DFT results

HSEsol run on AlKTe₂ (space group I4/mcm) finished: calculated band gap = 2.4 eV
GGA-PBE run on LaNa₂SbO (space group P4/mmm) finished: magnetic moment = 0.0 μB/atom
HSE run on calcium metagermanate (space group R3̄) finished: formation energy = -2.3 eV/atom [observed: CaGeO3 (P-1): formation enthalpy = -1280 kJ/mol (298 K, thermochemical tables)]
HSE run on BiLu₂O₂ (space group I4/mmm) finished: volume = 19 Å³/atom
r2SCAN+U run on Ba11Co4O20 (space group P422) (remark: the magnetic order is undecided) finished: magnetic moment = 0.1 μB/atom
HSE run on Rh₃GaSe₅ (space group Pmn2₁) finished: calculated least direct gap = 0.77 eV
HSE run on ZnLi₂B₂O₅ (space group P2₁) finished: calculated band gap = 6.4 eV
r2SCAN+rVV10 run on Ga₄Ba₅Se₁₀ (space group Fmm2) finished: shear modulus = 23 GPa, Young's modulus = 58 GPa
r2SCAN+U run on Fe₂CaSrO₅ (space group C2) finished: formation energy = -2.4 eV/atom
r²SCAN run on Sc3OsAl3Si2 (space group P-62m) finished: shear modulus = 87 GPa, Young's modulus = 210 GPa
r²SCAN run on PuHf2O6 (space group P21/c) finished: volume = 12 Å³/atom
r2SCAN+U fit to orders, Monte Carlo run on CrFe₄LiO₈ (space group C2/m), transition: Curie finished: Curie temperature by the fit to orders = 670 K [observed: Li0.5Fe2Cr0.5O4 (alloy, spinel): Curie temperature = 500 °C]
r²SCAN run on Pt₃Hg₂O₈ (space group C2/m) finished: density = 10.71 g/cm³, energy above competing phases = 15 meV/atom, cohesive energy = 3.68 eV/atom
r²SCAN run on Mn₂LuGe₂ (space group I4/mmm) finished: largest atomic moment = 3.37 μB, magnetisation = 0.00 T, size of the spin polarisation at Fermi level = 0.0 %, lead of parallel spins over the best other order = -35 meV per magnetic atom [observed: ordered moment = 2.32 μB (polycrystal, for Mn, 2 K, neutron powder diffraction)]
r2SCAN+D4 run on NbZrTe₄ (space group P2/m) finished: density = 6.60 g/cm³, energy above competing phases = 45 meV/atom, states at Fermi level = 0.54 per eV per atom
r²SCAN run on KAsSeS (space group Cm), temperature: 300, doping: 20 finished: complexity factor with 10²⁰ electrons per cm³ at 300 K = 1.9, ratio of the best axis's peak power factor with electrons at 300 K to the worst axis's at that doping = 26.6, complexity factor with 10²⁰ holes per cm³ at 300 K = 1.9, ratio of the best axis's peak power factor with holes at 300 K to the worst axis's at that doping = 13.6
GGA-PBE run on CrMo3F12 (space group R-3) finished: formation energy = -2.3 eV/atom
r²SCAN run on tetragonal thallium monoselenide finished: volume = 29 Å³/atom [observed: volume = 28.02 Å³/atom (diffraction)]
r²SCAN run on Li3Fe2MoO6 (space group C2/m) finished: density = 4.88 g/cm³, energy above competing phases = 55 meV/atom, cohesive energy = 5.00 eV/atom
r²SCAN run on MgPb5 (space group I4/mcm) finished: formation energy = 0.0 eV/atom
HSE run on LuIrTeO6 (space group P312) finished: magnetic moment = 0.0 μB/atom
GGA-PBE run on BiBaK (space group P6₃/mmc) finished: magnetic moment = 0.0 μB/atom
a learned potential, on a structure that the potential relaxed and DFT didn't run on VAlBO₄ (space group Imma) finished: volume by a learned potential, on a structure that it relaxed and DFT didn't = 7.99 Å³ per atom, formation energy by a learned potential, on a structure that it relaxed and DFT didn't = -2.598 eV per atom, energy above rivals by a learned potential, on a structure that it relaxed and DFT didn't = 285 meV per atom
GGA-PBE run on triiron aluminide (space group Pm3̄n) finished: volume = 12 Å³/atom